Crystal	Space group	System	Method	Remark	Result	experiment
gahnite (zinc aluminate)	-	biaxial ε_∥ = -2%, (110) plane	PBEsol	-	static dielectric constant 8.6	unstrained ZnAl2O4 (Fd-3m): static permittivity = 8.5 (microwave dielectric measurement)
Ta8MnMo	P-1	at 2.5 GPa	PBEsol	-	volume 16.5 Å^3/atom	-
PtIr₂Sc₄	R-3m	-	r2SCAN+SOC	-	N(E) within ~0.2 eV of E_F 0.540 states/eV per atom	-
InScSe₂	R-3m	-	r²SCAN	doubtful	average electron effective mass 0.74 mₑ	-
Al₆As₅Sb	P3m1	in the unit cell of Ga₆As₅Sb	TASK	-	calculated min. direct gap 1.918 eV	-
Hf₂PSe₂	R-3m	-	optB88-vdW	without LO-TO splitting	highest phonon wavenumber at q = 0 (without LO–TO splitting) 364 cm^-1	-
BeZn2O3	Imm2	-	HSE06	-	calculated min. direct gap 3.560 eV	-
Cu₃TaTi₄	P4/mmm	-	HSE06	doubtful: it relaxed to a cell whose proportions differ from the given one's by over 8%	N(E) within ~0.2 eV of E_F 0.906 states/eV per atom	-
PtLa₂Ge₃	Imm2	in the unit cell of La₂PtSi₃	r²SCAN	without LO-TO splitting	highest phonon wavenumber at q = 0 (without LO–TO splitting) 273 cm^-1	-
GaIn4BAs6	Cm	-	r²SCAN	-	ρ_calc 5.526 g/cm³; avg. NN distance r_NN 2.414 Å; length of lattice vector a 21.43 Å; cell parameter along the b axis 4.094 Å; lattice parameter c 6.778 Å; angle between the a and c axes of the conventional cell 90.07 degrees	-
Hf₃BN	R3m	-	PBEsol	-	minimum optical phonon frequency ω_min at the Γ point (imaginary modes negative) 86.13 cm^-1; ρ_ab (phonon-limited, 300 K) 39.98 μΩ cm; c-axis ρ_e-ph at 300 K 45.76 μΩ cm; electron-phonon coupling constant λ 0.348; mean free path of electrons at 300 K 4.551 nm	-
VCu4	C2/m	-	PBEsol	not the ground state	volume 11.8 Å^3/atom	-
Al₄N₃P	Cm	-	PBEsol	-	polycrystalline shear wave velocity 5.091 km/s; Debye temperature from elastic constants 725.8 K	-
ZrSeTe	P63mc	-	r²SCAN	-	N(E) within ~0.2 eV of E_F 0.141 states/eV per atom	-
CuZrGe	P6₃/mmc	-	LAK	doubtful: it includes the strain energy of another functional's geometry	enthalpy of formation -0.53 eV atom⁻¹	-
NiBaSO	Cmcm	-	AM05	doubtful: it includes the strain energy of another functional's geometry	enthalpy of formation -1.56 eV atom⁻¹	-
BaSb₂B₂O₇	R32	-	r²SCAN	-	minimum optical phonon frequency ω_min at the Γ point (imaginary modes negative) 67.54 cm^-1; mean high-frequency relative permittivity 3.958; polarization-averaged long-wavelength refractive index 1.989; optical birefringence (extraordinary minus ordinary) -0.259	-
ZnSiO₃ (zinc metasilicate)	Pm-3m	-	LDA	-	K_0 269 GPa	ZnSiO3 (high-pressure P21/c clinopyroxene): bulk modulus = 68 GPa (high-pressure phase, K0 referred to zero pressure)
Cd5S2Se2Te	R3m	-	PET-OMat-S+D3(BJ) (machine-learned potential)	-	K_0 50 GPa	-
CaPtAl	P4/nmm	-	r²SCAN	-	electron-phonon resistivity at 300 K 15.5 μΩ cm	-
BiAuBa₂	Fm-3m	-	GAM	without LO-TO splitting	highest phonon wavenumber at q = 0 (without LO–TO splitting) 80 cm^-1	-
CdZrF₆ (cadmium hexafluorozirconate)	Fm-3m	-	optB88-vdW	-	volume 19.5 Å^3/atom	-
Ti₂TaSiC₄	P3m1	-1.6% strain applied along the [0001] axis	LDA	-	calculated bandgap energy 0.00 eV	-
ZnO (zinc oxide)	R3m	-	DD-PBE0	-	calculated bandgap energy 2.39 eV	ZnO (phase not stated): band gap = 3.37 eV (bulk literature value)